Crystal & Symmetry & System & observed & Theory & Remark & Result \\
\hline
TaNb & Fd-3m & - & - & r²SCAN & - & N(E) within ~0.2 eV of EF 1.348 states/eV per atom; ⟨vF⟩ 5.631 10⁵ m/s \\
Mg3Ga & Pm-3m & - & - & GGA-PBEsol & - & elastic constant C44 26.66 GPa; Voigt-Reuss-Hill Poisson ratio ν_VRH 0.277; polycrystalline longitudinal sound velocity 5.077 km/s; polycrystalline transverse sound velocity 2.819 km/s; Debye temperature (elastic) 344.2 K \\
YLuCuO2 & I4mm & - & - & MACE-MPA-0 (machine-learned potential) & - & ΔHf -2.35 eV/atom \\
BaSr2CaPd & P4/mmm & - & - & r²SCAN & - & N(E) within ~0.2 eV of EF 0.816 states/eV per atom; orientation-averaged ρλ product 30.52 10⁻¹⁶ Ω m²; ρλ figure of merit for basal-plane transport 36.69 10⁻¹⁶ Ω m²; ρ0λ along c 22.84 10⁻¹⁶ Ω m² \\
YScAu2Ge2 & P3m1 & - & - & GGA-PBEsol & doubtful: the average over energy may be far from the value at the Fermi level itself, and can even change the other way & N(E) within ~0.2 eV of EF 0.290 states/eV per atom \\
Sc2YAlO6 & R-3 & - & - & HSE & - & computed band-gap energy 6.11 eV \\
Cu & Im-3m & - & Cu (Fm-3m): volume = 11.81 Å³/atom (diffraction) & vdW-DF-cx & - & volume per atom 11.5 A^3/atom \\
Sr6Se3TeS2 & C2/m & on the lattice of Ba6Se3TeS2 & - & LDA & - & computed band-gap energy 1.99 eV \\
Sr2AsCl & R-3m & - & - & GGA-PBEsol & - & conduction-band effective mass 0.42 m_0 \\
indium tantalate (InTaO4) & Cmmm & - & - & r²SCAN & - & longest Ta–neighbour distance in the first coordination sphere 2.023 Å \\
Ba2SrSc & P4mm & - & - & PET-MAD-S 1.6 (machine-learned potential) & - & ΔHf 0.26 eV/atom \\
MoNb5N6 & P-6m2 & - & - & LDA & doubtful: it includes the strain energy of another functional's geometry & ΔHf -1.59 eV/atom \\
coesite (silica) & C2/c & -1.2% biaxial strain in the (100) plane & unstrained SiO2 (coesite, C2/c): refractive index = 1.595 (at 589 nm, mean index, natural mineral); unstrained SiO2 (phase not stated): electronic permittivity = 2.3 (from n squared) & r²SCAN & - & lowest zone-center optical phonon frequency (negative if imaginary) 75.87 1/cm; average high-frequency dielectric constant 2.555; static refractive index n(0) averaged over directions 1.599 \\
P2Se & P2_1/m & +1.5% biaxial strain in the (001) plane, other dimensions held & - & LDA & - & elastic strain energy 3.563 meV atom⁻¹; avg. in-plane stress (+ = tension) 2.042 GPa \\
Ni2CuAgC8N8 & Amm2 & - & - & r2SCAN+D3(BJ) & - & highest Γ-point phonon frequency of the simulation cell 2309 1/cm; maximum local spin moment 0.714 μB \\
CaTlSeCl & R3m & - & - & r2SCAN+rVV10 & - & ρ 5.093 g/cm^3; ⟨dNN⟩ 2.895 Å; length of lattice vector a 4.151 Å; c-axis lattice parameter 23.52 Å; Cl-site bond length averaged over the 3 nearest neighbours 2.812 Å \\
stannite-type copper zinc germanium sulfide & - & - & - & PET-OMAD-S (machine-learned potential) & - & lattice thermal conductivity at 300 K, averaged over x, y and z 10.52 W m-1 K-1; in-plane (⊥ c) lattice thermal conductivity at 300 K 10.80 W m-1 K-1; κph ∥ c at 300 K 9.951 W m-1 K-1; average lattice thermal conductivity of the isotopically pure crystal at 300 K 10.69 W m-1 K-1 \\
V4Nb3 & I4/mmm & - & - & GGA-PBEsol & - & volume per atom 15.0 A^3/atom \\
In3BP2As2 & Amm2 & - & - & r²SCAN & - & lowest zone-center optical phonon frequency (negative if imaginary) -98.62 1/cm \\
GaPSiTe & P3m1 & - & - & PET-OMat-S+D3(BJ) (machine-learned potential) & - & volume per atom 23.4 A^3/atom \\
Cs3InP2 & Ibam & - & - & GGA-PBEsol & doubtful & hole effective mass (harmonic mean over directions) 1.422 m_0 \\
YZrAl & P4/nmm & - & - & OFR2 & - & N(E) within ~0.2 eV of EF 1.014 states/eV per atom \\
LiYPdSi & F-43m & - & - & AM05 & - & lowest zone-center optical phonon frequency (negative if imaginary) 166.5 1/cm \\
MgCdTe2 & Amm2 & - & - & rSCAN & - & computed band-gap energy 1.79 eV \\